Computed values

[vdW-DF3-opt2] YbTe (space group Fm-3m): calculated energy band gap = 0.0 eV [observed: band gap 1.7 eV (lower end of a quoted experimental range)]
[B3LYP] BeSO4 (space group I-4): calculated energy band gap = 9.2 eV
[HSE06 with spin-orbit coupling] B1 SrTe, geometry from r2SCAN plus rVV10 nonlocal correlation: calculated energy band gap = 2.1 eV [observed: smallest direct gap 3.6 eV (optical spectroscopy)]
[r2SCANh] hexagonal Li3N (space group #191): calculated energy band gap = 2.1 eV [observed: band gap 2.2 eV (300 K)]
[HSEsol] monoclinic CuF2 (space group #14): calculated energy band gap = 4.5 eV
[r2SCANh] perovskite ErFeO3 (remark: 4f levels left out): calculated energy band gap = 3.1 eV [observed: ErFeO3 (Pnma): band gap 2.1 eV (nanostructure)]
[LDA] tetragonal Sr2CuO2Br2 (space group #139): calculated energy band gap = 0.0 eV
[CAM-B3LYP] cubic vacancy-ordered double perovskite Rb2TeI6, geometry from r2SCAN plus rVV10 nonlocal correlation: calculated energy band gap = 3.8 eV [observed: Rb2TeI6 (P4/mnc): optical gap 1.43 eV (optical)]
[G₀W₀@r2SCAN] galena (PbS) (space group #225), geometry from r2SCAN plus rVV10 nonlocal correlation: calculated energy band gap = 0.9 eV [observed: band gap 0.4 eV (galena)]
[an optimally tuned hybrid with spin-orbit coupling] rocksalt KI, geometry from r2SCAN plus rVV10 nonlocal correlation: calculated energy band gap = 6.7 eV [observed: band gap 6.3 eV (direct)]
[revTPSS] K2Mn(SO4)2·2H2O (space group P-1): calculated energy band gap = 3.1 eV
[optB86b-vdW] spinel ZnCr2O4: calculated energy band gap = 1.6 eV
[B3LYP] sillenite Bi12TiO20, based on the r2SCAN crystal structure: calculated energy band gap = 4.0 eV [observed: optical gap 2.9 eV (sillenite, approximate absorption edge)]
[r2SCANh] Ru2TiGe (space group Fm-3m): calculated energy band gap = 0.6 eV
[QSGW] pyrite-type ZnS2, based on the r2SCAN crystal structure: calculated energy band gap = 3.2 eV [observed: band gap 2.7 eV]
[QSGW with the vertex] GaP, based on the r2SCAN crystal structure: calculated energy band gap = 2.5 eV [observed: band gap 2.25 eV (zincblende, indirect)]
[HSE06+D3] cubic Dy2O3 (remark: 4f levels left out): calculated energy band gap = 5.6 eV [observed: band gap 5.0 eV]
[LC-ωPBE] alpha-Cs3Sb2Cl9 (space group #150), geometry from r2SCAN plus rVV10 nonlocal correlation: calculated energy band gap = 7.3 eV [observed: optical gap 2.86 eV (single crystal, 295 K, UV-vis absorption edge)]
[G₀W₀@r2SCAN] monoclinic Rb2Zn3(SeO3)4 (space group #14), based on the r2SCAN crystal structure: calculated energy band gap = 7.0 eV
[CAM-B3LYP] hexagonal BiTeCl (space group #186), geometry from r2SCAN plus rVV10 nonlocal correlation: calculated energy band gap = 4.1 eV [observed: band gap 0.7 eV (polar hexagonal layered, optical spectroscopy)]
[CAM-B3LYP] pyrite FeS2, based on the r2SCAN crystal structure: calculated energy band gap = 5.4 eV
[G₀W₀@r2SCAN] monoclinic HfO2, based on the r2SCAN crystal structure: calculated energy band gap = 6.2 eV [observed: band gap 5.7 eV (monoclinic)]
[r2SCAN0] anti-CdCl2-type Y2C: calculated energy band gap = 0.6 eV [observed: band gap 0 eV (metallic, no gap)]
[B3LYP] BiO(IO3) (space group Pca21), on the r2SCAN+rVV10 structure: calculated energy band gap = 4.0 eV [observed: optical gap 3.17 eV (powder, indirect, hydrothermal 72 h, 52 nm crystallites, diffuse reflectance Tauc plot)]
[r2SCANh] cubic AlP, based on the r2SCAN crystal structure: calculated energy band gap = 2.4 eV [observed: band gap 2.45 eV (zincblende, 298 K, indirect)]
[an optimally tuned hybrid with spin-orbit coupling] Sr-åkermanite (Sr2MgSi2O7) (space group #113), based on the r2SCAN crystal structure: calculated energy band gap = 8.2 eV [observed: optical gap 7.0 eV (roughly, between 10 K and room temperature, from the excitation spectra of Eu²⁺)]
[PBE0] monoclinic La2O2(SO4) (space group #15): calculated energy band gap = 7.6 eV [observed: band gap 5.3 eV (monoclinic)]
[HSE06 with spin-orbit coupling] rhombohedral CdCl2 (space group #166), geometry from r2SCAN plus rVV10 nonlocal correlation: calculated energy band gap = 4.9 eV [observed: band gap 6.4 eV (single crystal, near-normal-incidence reflectance)]
[PBE0] orthorhombic AgIO3 (space group #29): calculated energy band gap = 4.8 eV [observed: band gap 3.4 eV (approximate value)]
[vdW-DF2] monoclinic AsSeI (space group #14): calculated energy band gap = 1.3 eV
[PBE] otavite (CdCO3) (space group #167): calculated energy band gap = 2.6 eV
[HSEsol] rhombohedral CsIO3 (space group #160): calculated energy band gap = 4.2 eV [observed: band gap 4.2 eV (powder)]